Computed values

tetragonal magnesium chromite (I41/amd), +1% biaxial strain in the (001) plane / PET-OMat-S (machine-learned potential) / volume 11.0 Å³ per atom [observed: unstrained MgCr2O4 (I41/amd): volume = 10.31 Å³/atom (diffraction)]
orthorhombic BaCoSO (Cmcm), +2% biaxial strain in the (100) plane / DFT-PBE / volume 19.9 Å³ per atom
rhombohedral AuAg (R-3m), started as R-3m / DFT-PBE / volume 17.8 Å³ per atom
monoclinic LaTi2ScO6 (Cm) / DFT-PBEsol / volume 12.0 Å³ per atom
orthorhombic gallium phosphide (Fmm2) / rev-vdW-DF2 / volume 23.9 Å³ per atom [observed: GaP (F-43m): volume = 20.24 Å³/atom (diffraction)]
trigonal InAlN2 (P3m1), +1% biaxial strain in the (10-10) plane / PET-MAD-S 1.6 (machine-learned potential) / volume 13.0 Å³ per atom
trigonal Zr2Pt3S2Se8 (P-3m1), +2.4% uniaxial strain along [11-20] / GFN1-xTB (tight binding) (remark: doubtful: it relaxed to a cell whose proportions differ from the given one's by over 8%) / volume 20.2 Å³ per atom
orthorhombic CaFeOS (Pmmm) / DFT-PBE / volume 16.9 Å³ per atom [observed: CaFeOS (P63mc): volume = 17.29 Å³/atom (293 K, diffraction)]
monoclinic YIn4N5 (C2/m) / DFT (r2SCAN) / volume 13.0 Å³ per atom
orthorhombic KLiZrS3 (Cmcm) / PET-OMAD-S+D3(BJ) (machine-learned potential) / volume 19.9 Å³ per atom
PtSe (P42/mmc) / DFT (LDA) / volume 21.0 Å³ per atom
Ga2B3As5 (R3m) / optB88-vdW / volume 17.9 Å³ per atom
Lu8Te (P-62m), -3% uniaxial strain along [11-20] / DFT (r2SCAN) / volume 28.0 Å³ per atom [observed: unstrained Lu8Te (P-62m): volume = 28.74 Å³/atom (diffraction)]
tetragonal Ba2TiPbO6 (P4/mmm) / MACE-MPA-0 (machine-learned potential) / volume 14.8 Å³ per atom
trigonal AlB3N4 (P3m1), -1% biaxial strain in the (11-20) plane / PET-MAD-S 1.6 (machine-learned potential) / volume 6.9 Å³ per atom
hexagonal Cu2NiSe3 (P-6m2) / DFT-PBE / volume 19.9 Å³ per atom
monoclinic GeSi3O8 (C2/m) / rSCAN / volume 8.1 Å³ per atom
monoclinic zirconium tetrachloride (P2/c) / r²SCAN+D3(BJ) / volume 27.4 Å³ per atom [observed: volume = 27.82 Å³/atom (diffraction)]
alpha-silicon nitride, +1% biaxial strain in the (0001) plane / DFT-PBE / volume 10.8 Å³ per atom [observed: unstrained Si3N4 (P31c): volume = 10.49 Å³/atom (diffraction)]
Ta (Im-3m) / BLYP / volume 18.8 Å³ per atom [observed: volume = 18.06 Å³/atom (diffraction)]
InGa2N2As (I-4m2) / DFT-PBE / volume 16.8 Å³ per atom
rock-salt silver(I) fluoride / DFT (LDA) / volume 13.7 Å³ per atom [observed: volume = 14.89 Å³/atom (diffraction)]
trigonal MoSTe (P-3m1), +0.8% biaxial strain in the (0001) plane / DFT (LDA) / volume 20.9 Å³ per atom
orthorhombic palladium disulfide (Pbca), +1% biaxial strain in the (001) plane / PBE+D3(BJ) / volume 18.1 Å³ per atom [observed: unstrained PdS2 (Pbca): volume = 18.99 Å³/atom (diffraction)]
Ga5AlAs6 (Cm), -0.5% biaxial strain in the (001) plane / DFT-PBE / volume 23.8 Å³ per atom
hexagonal silica (P6322), +1.2% biaxial strain in the (10-10) plane / Vashishta (force field) / volume 15.4 Å³ per atom [observed: unstrained SiO2 (P3121): volume = 12.56 Å³/atom (diffraction)]
Gd2CuO4 (I4/mmm), -3% biaxial strain in the (001) plane / MACE-MPA-0 (machine-learned potential) / volume 12.5 Å³ per atom [observed: unstrained Gd2CuO4 (I4/mmm): volume = 12.85 Å³/atom (diffraction)]
rhombohedral MgScAlO4 (R3m), +0.5% biaxial strain in the (0001) plane / MACE-MPA-0 (machine-learned potential) / volume 11.1 Å³ per atom
orthorhombic cadmium gallium selenide (Fmm2) / DFT-PBEsol / volume 25.0 Å³ per atom [observed: CdGa2Se4 (I-4): volume = 25.28 Å³/atom (diffraction)]
MnP-type iron monophosphide (Pnma) / DFT-PBEsol / volume 11.0 Å³ per atom [observed: volume = 11.80 Å³/atom (diffraction)]
tetragonal InAgSi2O6 (I-42m), at 12 GPa / DFT-PBE / volume 9.1 Å³ per atom
trigonal barium antimonate (P-31m) / PET-MAD-S 1.6 (machine-learned potential) / volume 15.9 Å³ per atom [observed: volume = 15.59 Å³/atom (294 K, diffraction)]